{"compound": "Ca4TeSF4", "space_group": "Cmmm", "method": "B3PW91", "optical absorption threshold at 10 per micron [eV]": 4.424, "R(589 nm) [%]": 11.80, "n(589 nm)": 2.046, "extinction coefficient κ (λ = 589 nm)": 0.000, "n(193 nm)": 2.743, "extinction coefficient κ (λ = 193 nm)": 1.338}
{"compound": "xenon (Xe)", "space_group": "P63/mmc", "method": "rVV10", "volume per atom [A^3/atom]": 54}
{"compound": "elemental silicon (Si)", "space_group": "C2/m", "system": "ε_biax = +1.2% in the (010) plane", "method": "GFN1-xTB (tight binding)", "volume per atom [A^3/atom]": 23, "lab value": "unstrained Si (Fd-3m): volume = 20.02 Å³/atom (298 K, diffraction)"}
{"compound": "C18H10Cl2O2Se2", "space_group": "P-1", "method": "r2SCANh", "calculated energy gap [eV]": 1.8}
{"compound": "Pb3STe2", "space_group": "P-3m1", "method": "GGA-PBEsol", "bulk modulus B [GPa]": 49}
{"compound": "MnCoB2", "space_group": "Pmc21", "system": "at 4 GPa", "method": "LDA", "magnetic moment per atom [μ_B/atom]": 0.2, "lab value": "Co0.5Mn0.5B (alloy, Pnma) at ambient pressure: saturation moment per atom = 0.4245 μB (VSM)"}
{"compound": "NiAlGe", "space_group": "F-43m", "method": "r²SCAN", "bulk modulus B [GPa]": 135}
{"compound": "Rb3CoH6", "space_group": "Fm-3m", "method": "SevenNet-l3i5 (machine-learned potential)", "longitudinal sound speed in the polycrystalline material [km/s]": 3.860, "S-wave velocity of the polycrystalline material [km/s]": 2.063, "Debye temperature from elastic wave velocities [K]": 270.0}
{"compound": "RbMnSb", "space_group": "P4/nmm", "method": "rev-vdW-DF2", "largest atomic spin magnetic moment [μ_B]": 3.779, "MAE per atom (> 0 for easy axis) [meV atom⁻¹]": 0.160, "magnetocrystalline anisotropy energy per unit volume (positive values favor an easy axis) [MJ/m³]": 0.851, "orbital contribution to the magnetic moment of the most magnetic element [μ_B]": 0.049, "lab value": "ordered moment = 4.22 μB (powder, for Mn, 9.9 K, neutron diffraction)"}
{"compound": "zirconium(IV) telluride (ZrTe2)", "space_group": "R-3m", "method": "r2SCAN+D3(BJ)", "average Fermi velocity [10⁵ m/s]": 4.303}
{"compound": "SrB2PtO6", "space_group": "R-3", "system": "ε_biax = -3.6% in the (0001) plane", "method": "GGA-PBEsol", "volume per atom [A^3/atom]": 11}
{"compound": "elemental lithium (Li)", "space_group": "I4/mmm", "method": "AM05", "volume per atom [A^3/atom]": 20, "lab value": "Li (Im-3m): volume = 21.61 Å³/atom (293 K, diffraction)"}
{"compound": "BeHgGe2P4", "space_group": "Fmm2", "method": "r²SCAN", "energy relative to the ordered I-4 structure [meV atom⁻¹]": 8.903}
{"compound": "Sc4TiSe3", "space_group": "Cmmm", "method": "PET-OMat-S (machine-learned potential)", "remark": "not the ground state; without LO-TO splitting", "highest-frequency Γ mode without LO–TO splitting [cm⁻¹]": 266}
{"compound": "Ba2CuAg3O4", "space_group": "C2/m", "system": "ε_biax = +1.2% in the (001) plane", "method": "CHGNet 0.3.0 (machine-learned potential)", "E_strained − E_unstrained [meV atom⁻¹]": 0.900, "average of the two in-plane principal stresses (tension taken as positive) [GPa]": 0.640}
{"compound": "Ca4AgTiN2", "space_group": "Amm2", "system": "in the unit cell of Ca4AgSnN2", "method": "r²SCAN", "average DOS within approximately ±0.2 eV of the Fermi level [states/eV per atom]": 0.314, "DOS spin polarization near EF [%]": 11.89, "largest atomic spin magnetic moment [μ_B]": 1.735}